Benchmark for La3Ni2B2N3 (I4/mmm)

Volume
- calculated, PBE: 14.19 Å³/atom
- calculated, r2SCAN: 14.06 Å³/atom
- calculated, MACE-MPA-0 (machine-learned potential): 14.27 Å³/atom
- calculated, PET-OMat-S (machine-learned potential): 14.18 Å³/atom
- calculated, PBEsol: 13.69 Å³/atom
- calculated, LDA: 13.49 Å³/atom
- calculated, r2SCAN+rVV10: 13.96 Å³/atom
- measured: 14.30 Å³/atom (diffraction)
- measured: 14.38 Å³/atom (diffraction)

Density
- calculated, r2SCAN+rVV10: 7.11 g/cm³
- calculated, r2SCAN: 7.06 g/cm³
- calculated, PBE: 7 g/cm³
- calculated, PBEsol: 7.239 g/cm³
- measured: 6.942 g/cm³ (tetragonal, calculated from X-ray cell)

Debye temperature
- calculated, r2SCAN: 439 K
- measured: 303 K (polycrystal, calorimetric, T^3 term of the normal-state heat capacity in 9 T)